Simulation summary

Q: What does vdW-DF2 give for rhombohedral Al2AgNi in R3m, no. 160 (remark: without LO-TO splitting)?
A: The top zone-centre optical mode is 313 1/cm.

Task: estimate the PBEsol result for CdHgZn2Te4 in P3m1 (remark: without LO-TO splitting).
Answer: top zone-centre optical mode 183 1/cm

Task: estimate the r2SCAN result for spinel Mg2GeO4 (remark: without LO-TO splitting).
Answer: top zone-centre optical mode 771 1/cm
In experiments on it, the highest zone-centre phonon is 777 cm⁻¹ (powder, Raman).

Task: estimate the PBEsol result for AuIn2 in Fm-3m (remark: without LO-TO splitting).
Answer: top zone-centre optical mode 120 1/cm